Compound  Symmetry  System  Functional  Remark  Computed bandgap [eV]  experiment
SnMg2SiAs4  C2  -  PBE0@PBE  -  2.08  -
Sc2GeSiO7  Cm  -  mBJ  -  5.94  -
hafnium(IV) silicate  F-43m  -  HSE06@PBE  -  6.38  HfSiO4 (amorphous): band gap = 6.0 eV
rubidium bromide  Pm-3m  (001) plane strained biaxially by +1%  LDA (VWN)  -  4.00  unstrained RbBr (rocksalt, Fm-3m): band gap = 7.4 eV
Li3VO4  Pnma  -  HSE06  -  5.59  Li3VO4 (Pmn21): optical gap = 3.87 eV (single crystal, UV-visible transmission edge)
Ga4Hg4SSe7  P3m1  constrained to the In4Ga4SSe7 lattice  r2SCAN+D3(BJ)  -  0.00  -
anatase TiO2  I41/amd  -  HSE06  -  3.53  band gap = 3.15 eV (anatase)
ordered Ga0.5Al0.5N  P3m1  uniaxially strained by -0.75% along [0001]  PBE  -  2.78  -
ZrMnCu2  P4mm  -  PBEsol  -  0.00  -
wurtzite zinc telluride  -  -  PBE+D3(BJ)  -  1.31  ZnTe (P63mc): band gap = 2.3 eV (nanostructure, micro-photoluminescence of single nanowires at room temperature)
Zn2MgSe3  Pmm2  -  r2SCAN  -  2.21  -
Sr2IrO4  I4/mmm  -  r2SCAN+rVV10  -  0.00  Sr2IrO4 (K2NiF4-type layered perovskite, I41/acd): band gap = 0.41 eV (single crystal, 10 K, reflectance spectroscopy with Kramers-Kronig analysis)
WMoC  P3m1  -1.5% uniaxial strain along [1-100]  PBEsol  -  0.00  -
ordered CdS0.5Se0.5  Cm  Cm ordering, 50% unlike pairs  HSE06@PBE  doubtful: the k-mesh, or the interpolation on it, may be too coarse  1.64  -
MoW3S2Se6  P3m1  -  HSE06@PBE  -  0.97  -
O'3-NaNiO2  C2/m  -  vdW-DF  not the ground state  0.17  -
SnSSe  P3m1  P3m1 ordering, 10% unlike pairs  PBE+D3(BJ)  -  0.54  SnSSe (alloy, P-3m1): band gap = 1.59 eV (nanostructure, diffuse reflectance)
cobalt monosilicide  P6_3/mmc  -  r2SCAN  -  0.00  -
Y2In2AlN5  Imm2  -  HSE06@PBE  -  2.30  -
Mg3SiSe  P3m1  -  HSE06  -  0.33  -
MoTiB2  I41md  on the lattice of MoMnB2  PBE  -  0.00  -
zinc monoselenide  -  -  PBEsol  -  1.35  band gap = 2.58 eV (298 K)
AlZnScO4  R3m  (0001) plane strained biaxially by -1%  PW91  -  3.31  -
Hf2PbBaO6  P4/mmm  (001) plane strained biaxially by -3%  PBE  -  3.36  -